| Compound | Space group | System | Functional | Remark | Result | measured |
|---|---|---|---|---|---|---|
| SrAg2Pt | Cmcm | on the lattice of SrMg2Pt | PBEsol | - | density of states within about 0.2 eV of the Fermi energy 0.350 states/eV per atom | - |
| trigonal AgAuPdSn2 | P3m1, #156 | - | SCAN+rVV10 | - | computed Eg 0.00 eV | - |
| P4S9 | P21/c | +1% uniaxial strain along [100] | r2SCAN+D3(BJ) | - | distance from S to its farthest first-shell neighbor 2.117 Å | - |
| Ag3HfRh8 | P3m1 | - | PBEsol | - | lowest zone-center optical phonon frequency (negative if imaginary) -66.30 cm-1 | - |
| orthorhombic ClI2Na3 | Imm2, #44 | - | TASK | doubtful | hole effective mass (harmonic mean over directions) 2.035 m₀ | - |
| trigonal AlLaO6Pt | P312, #149 | (10-10) plane strained biaxially by -1% | r²SCAN | - | volume per atom 12.8 Å^3/atom | - |
| tetragonal Au4GePd4 | I4/mmm, #139 | - | r²SCAN | - | ρ_calc 14.62 g/cc; mean NN distance 2.705 Å; a 8.275 Å; c-axis lattice parameter 4.265 Å; average of the 12 shortest interatomic distances from the Pd site 2.866 Å | - |
| Na5H4F | R-3m | +0.5% biaxial strain in the (0001) plane | vdW-DF | - | computed Eg 3.90 eV | - |
| rhombohedral PtRh3Sr2 | R-3m, #166 | at a pressure of 2.5 GPa | HSE06 | - | computed Eg 0.00 eV | - |
| orthorhombic As2In3Sb | Immm, #71 | (001) plane strained biaxially by +3% | PBEsol | - | density of states within about 0.2 eV of the Fermi energy 0.581 states/eV per atom; strain-induced change in total energy 10.45 meV per atom; mean in-plane stress σ∥ (positive = tensile) 2.283 GPa | - |
| Mg4Pd2GaAl | P-6 | - | PET-MAD-S 1.6 (machine-learned potential) | - | shear sound speed (polycrystalline) 2.963 km/s; Debye temperature derived from elastic moduli 375.9 K | - |
| monoclinic C16H10ZnN4S4 | C2, #5 | - | r2SCAN+D3(BJ) | - | electron effective mass 2.90 m₀ | - |
| orthorhombic magnesium ditantalate | Cmmm, #65 | - | r²SCAN | - | electron effective mass 0.98 m₀ | - |
| Sc4ZrO | C2/c | +4.5% uniaxial strain along [100] | PBEsol | - | volume per atom 19.5 Å^3/atom | - |
| orthorhombic CuMn3 | Pmmn, #59 | [001] axis strained uniaxially by -2.25% | PBEsol | doubtful | a 4.005 Å; b 5.023 Å; c-axis lattice parameter 4.184 Å; ρ_calc 9.010 g/cc; mean NN distance 2.422 Å; smallest first-neighbour distance of manganese 2.420 Å | - |
| trigonal AlAs2In2P | P3m1, #156 | - | MS1 | - | formation energy -0.35 eV per atom | - |
| rhombohedral Ge5Se7Sn2 | R-3m, #166 | - | r²SCAN | - | ρ_calc 5.811 g/cc; mean NN distance 2.847 Å; a 4.047 Å; c-axis lattice parameter 69.72 Å; average of the 6 shortest interatomic distances from the Se site 2.867 Å | - |
| tetragonal CsKO4Os | I-4, #82 | - | BLYP | - | second-order elastic constant C33 20.38 GPa; second-order elastic constant C44 3.12 GPa; Hill-averaged Poisson ratio 0.357; polycrystalline longitudinal elastic wave velocity vl 2.376 km/s; shear sound speed (polycrystalline) 1.121 km/s; Debye temperature derived from elastic moduli 124.4 K | - |
| orthorhombic InMoO4 | Cmmm, #65 | - | MACE-MPA-0 (machine-learned potential) | - | bulk modulus 176 GPa | - |
| monoclinic Ag2HgSe2SnTe2 | C2, #5 | - | HSE06 | - | computed Eg 0.39 eV | - |
| Sc5GaP6 | P4/mmm | - | PBEsol | - | formation energy -1.24 eV per atom | - |
| trigonal AlGaNp | P3m1, #156 | - | PET-OMat-S (machine-learned potential) | - | shear sound speed (polycrystalline) 2.134 km/s; Debye temperature derived from elastic moduli 265.2 K | - |
| CaAuZn3 | I4mm | - | PBEsol | - | volume per atom 18.8 Å^3/atom | - |
| tetragonal GdNSc2Zn | P4/mmm, #123 | at a pressure of 10 GPa | TM | - | volume per atom 17.1 Å^3/atom | - |
| cubic americium(IV) oxide | Fm-3m, #225 | (001) plane strained biaxially by +0.75% | r²SCAN | doubtful | density of states within about 0.2 eV of the Fermi energy 0.720 states/eV per atom; mean magnitude of the group velocity on the Fermi surface 2.420 10⁵ m/s; spin polarization ratio near the Fermi energy 100 % | - |
| monoclinic CHN5O3 | Cc, #9 | - | HSE06+D3 | doubtful: two programs disagree under rVV10 | b 9.108 Å | a = 7.995, b = 9.14, c = 6.227 Å (single crystal, 173 K, single-crystal X-ray diffraction, on the paper's own axes) |
| trigonal Pt2S8VZr | P3m1, #156 | at a pressure of 0.5 GPa | rev-vdW-DF2 | - | volume per atom 18.8 Å^3/atom | - |
| ScCr2Ge2 | I4/mmm | - | r²SCAN | - | volume per atom 16.8 Å^3/atom | - |
| orthorhombic Au2FeIn | Pmmm, #47 | [100] axis strained uniaxially by +3% | HSE06 | - | volume per atom 17.7 Å^3/atom | - |
| monoclinic O8SSeTe2 | Cm, #8 | [100] axis strained uniaxially by -0.8% | HSE06 | - | volume per atom 15.5 Å^3/atom | - |
| monoclinic In2O4Yb | C2/m, #12 | - | r²SCAN | 4f levels left out | hole effective mass (harmonic mean over directions) 1.675 m₀ | - |
| LaYBiO2 | P4/mmm | - | PBEsol | - | ρ_calc 7.343 g/cc; mean NN distance 2.522 Å; a 3.926 Å; c-axis lattice parameter 13.76 Å; average of the 4 shortest interatomic distances from the Y site 2.229 Å | - |